lutetium pyrosilicate (Lu2Si2O7) (space group C2/m, #12) by HSE06 -> calculated smallest direct gap 6.51 eV, calculated Eg (with SOC) 6.51 eV, crystallographic density Dx 6.20 g/cm^3, formation energy with respect to competing phases -19 meV per atom; vs experiment: optical gap 7.15 eV (10 K, exciton peak in synchrotron VUV luminescence excitation), density 6.23 g/cm³ (thortveitite type, monoclinic)
Ag3GeO4 (space group C2) by r²SCAN -> enthalpy of formation -0.69 eV per atom
Mg2SiO4 (space group Pbam) by HSE06 -> calculated smallest direct gap 6.58 eV, crystallographic density Dx 3.81 g/cm^3, formation energy with respect to competing phases 171 meV per atom; vs experiment: Mg2SiO4 (forsterite, Pnma): band gap 7.8 eV, density 3.22 g/cm³ (specific gravity)
Cu4SiP8 (space group I41/a) by a learned potential, on slabs that it relaxed and DFT didn't -> average surface energy of the equilibrium crystal shape from slabs relaxed with a machine-learned potential rather than DFT 1.08 J/m2, fractional contribution of the dominant facet family to the Wulff surface area, using MLFF-relaxed rather than DFT-relaxed slabs 29 %, Wulff shape flatness (MLIP-relaxed slabs, no DFT relaxation) 1.08, Wulff shape elongation (MLIP-relaxed slabs, no DFT relaxation) 1, Wulff particle sphericity Ψ (surface slabs relaxed by a machine-learning force field, not DFT) 0.954
Cd8Ag4La (space group I4/mmm, #139) by r2SCAN+rVV10 -> compression modulus 79 GPa
CuHf4Si4 (space group C2/m, #12) by r²SCAN -> G-modulus 105 GPa, Young's modulus E 260 GPa
Au3Ag5S4 (space group P1, #1), (100) facet by r²SCAN -> E_surf 0.22 J/m2
NiAs-type SnIr by r²SCAN -> rms group velocity of electrons at the Fermi energy 9.18 10⁵ m/s, plasma frequency along the a axis 6.91 eV, Drude plasma frequency for E ∥ b 6.91 eV, plasma frequency along the c axis 5.32 eV
Ni2ThSi2 (space group I4/mmm, #139), (112) facet, spin-unpolarized by r²SCAN -> E_surf 1.76 J/m2
Al3Pd4Ca2 (space group Cmce, #64) by r²SCAN -> net spin moment 0.00 μB per atom
fergusonite dysprosium niobate by r²SCAN -> enthalpy of formation -3.49 eV per atom
Mg3MoN4 (space group Pmn21) by HSE06 -> smallest vertical energy difference, up to 5 eV, between the electron band and the next band near the conduction band edge in HSE06 0.01 eV